{"compound": "1T-HfS2", "space_group": "P-3m1", "system": "+1% biaxial strain in the (0001) plane", "method": "PBE+D3(BJ)", "calculated minimum direct band gap [eV]": 1.808}
{"compound": "Zr3TiO8", "space_group": "I-42m", "system": "+1.5% biaxial strain in the (001) plane", "method": "PBEsol", "calculated minimum direct band gap [eV]": 3.260}
{"compound": "α-aluminum fluoride", "space_group": "R-3c", "system": "biaxially strained by +3% in the (0001) plane, cell otherwise fixed", "method": "HSE06@PBE", "calculated minimum direct band gap [eV]": 9.868, "experimental value": "unstrained AlF3 (R-3c): band gap = 11.0 eV (approximate value)"}
{"compound": "CdCrMnO4", "space_group": "C2/c", "system": "under +5.4% shear between [100] and [010]", "method": "PBEsol", "calculated minimum direct band gap [eV]": 0.474}
{"compound": "chalcopyrite silver gallium sulfide", "space_group": "I-42d", "method": "HSE06@PBE", "calculated minimum direct band gap [eV]": 2.202, "experimental value": "band gap = 2.7 eV"}
{"compound": "CSi5N8", "space_group": "R-3m", "method": "HSE06", "calculated minimum direct band gap [eV]": 0.718}
{"compound": "Cs2SnBr3I3", "space_group": "Fmm2", "system": "+3% shear strain between [001] and [010]", "method": "LDA", "remark": "doubtful: the gap is so narrow that the bands may be crossed or inverted", "calculated minimum direct band gap [eV]": 0.123, "experimental value": "unstrained Cs2SnBr3I3 (cubic, Fm-3m): band gap = 1.43 eV"}
{"compound": "PbSi2N4", "space_group": "Imma", "method": "LDA", "remark": "doubtful: the gap is so narrow that the bands may be crossed or inverted", "calculated minimum direct band gap [eV]": 0.081}
{"compound": "ordered ZnS0.875Se0.125", "space_group": "P3m1", "method": "PW91", "calculated minimum direct band gap [eV]": 1.627}
{"compound": "cadmium indium sulfide", "space_group": "Fd-3m", "method": "HSE06", "calculated minimum direct band gap [eV]": 2.536, "experimental value": "smallest direct gap = 2.62 eV (300 K, absorption)"}
{"compound": "ordered Ga1.5Al0.5O3", "space_group": "Cm", "system": "uniaxially strained by -2.4% along [010]", "method": "PBE", "calculated minimum direct band gap [eV]": 2.687, "experimental value": "Ga1.5Al0.5O3 (alloy, monoclinic beta, C2/m): band gap = 5.15 eV (film, XPS energy loss onset)"}
{"compound": "Si2N2O", "space_group": "Cmc21", "system": "+2.4% biaxial strain in the (010) plane", "method": "PBEsol", "calculated minimum direct band gap [eV]": 4.505}